Calculated properties

| formula | space group | system | lab value | theory | remark | result |
|---|---|---|---|---|---|---|
| hexagonal intermetallic MgYZn₄ | P6/mmm | substitutional Sn on the Mg site (Sn_{Mg}), substitution level 1/6 | - | PBEsol | - | electronic DOS in a window of about ±0.4 eV centered on the Fermi energy 0.421 states/eV per atom |
| orthorhombic Ti₂SiGe₃ | C222 | neutral vacant Si site (Va_{Si}), periodic cell with 36 atoms | - | PBEsol+DMFT | - | max. long-lived d moment (PM state) 0.166 Bohr magnetons; maximum short-time (τ = 0) d-shell moment 1.639 Bohr magnetons |
| tetragonal cobalt aluminum sulfide CoAl₂S₄ | I4₁/amd | substitutional Hg on the Al site (Hg_{Al}), substitution level 1/8 | - | optB88-vdW | not the ground state; doubtful: the moment doesn't fit the electron count, so bands are partly filled on this k-mesh | net spin magnetisation per cell 11.43 Bohr magnetons; largest local magnetic moment (spin contribution) 2.265 Bohr magnetons |
| orthorhombic CsPSSe₂ | Immm | (110) surface, 5.7 Å thick film | - | HSE06 | - | γ_surf 0.05 J/m^2 |
| tetragonal barium oxide Ba₂O | P4/nmm | (100) surface, 10.1 Å thick film | - | r²SCAN | doubtful | electronic DOS in a window of about ±0.2 eV centered on the Fermi energy 0.800 states/eV per atom |
| La2Ir3Hg | R-3m | - | - | r²SCAN | - | volume per atom 20.2 A^3/atom |
| tetragonal intermetallic V₈Au | I4/mmm | (100) surface, 17.7 Å thick film | - | PBEsol | doubtful: a missing or small moment may come from starting with too little spin, or none | electronic DOS in a window of about ±0.2 eV centered on the Fermi energy 1.197 states/eV per atom |
| cubic cadmium zinc oxide CdZn₃O₄ | P4̄3m | substitutional S on the O site (S_{O}), substitution level 1/16 | CdZn3O4 (alloy, P63mc): band gap 2.46 eV (film, near-band-edge luminescence) | revM06 | - | theoretical width of the largest electronic gap close to EF 3.463 eV; theoretical energy gap between occupied and unoccupied states 3.463 eV |
| InGaTe | - | (11-20) film, about 8 Å thick | - | HSE06 | - | theoretical energy band gap 0.00 eV |
| L12 Fe3Ga | Pm-3m | In substituting for Ga, 1 in 8 | - | PBEsol | - | electronic DOS in a window of about ±0.4 eV centered on the Fermi energy 0.672 states/eV per atom; spin polarization near EF -19.33 %; net spin magnetisation per cell 55.1 Bohr magnetons; largest local magnetic moment (spin contribution) 2.366 Bohr magnetons |
| tetragonal intermetallic Ti₂Ni₂Sn | P4₂/mnm | - | - | PBEsol | without LO-TO splitting | highest optical phonon frequency at Γ 281 1/cm |
| hexagonal Ag₂CO₃ | P6̄ | - | Ag2CO3 (monoclinic, P21/m): band gap 2.5 eV | HSE06 | doubtful: it relaxed to a cell whose proportions differ from the given one's by over 8% | theoretical width of the largest electronic gap close to EF 1.965 eV; theoretical energy gap between occupied and unoccupied states 1.965 eV |
| trigonal rubidium cadmium indium bromide RbCdInBr₆ | P312 | - | - | r²SCAN | - | volume per atom 36.9 A^3/atom |
| Zn2Cd2S3Se | Pmm2 | - | - | PET-OMat-S (machine-learned potential) | - | arithmetic mean of the Voigt and Reuss shear moduli 23.34 GPa; isotropic Young's modulus in the Voigt–Reuss–Hill (VRH) scheme 61.56 GPa; Poisson's ratio νH in the Hill approximation 0.319; longitudinal sound velocity vl (polycrystalline) 4.363 km/s; transverse sound velocity vt of the polycrystalline aggregate 2.249 km/s; Debye characteristic temperature from elastic data 260.4 K |
| monoclinic intermetallic Ta₄CrCo₇ | C2 | middle dopant pair | - | r²SCAN | doubtful: it includes the strain energy of another functional's geometry | binding energy Eb of the defect pair (negative for attraction) 0.130 eV |
| tetragonal intermetallic SrPt₄Ga₂ | P4₂/mnm | (001) surface, 4.0 Å thick film | - | optB88-vdW | doubtful: it includes the strain energy of another functional's geometry | γ_surf 1.46 J/m^2 |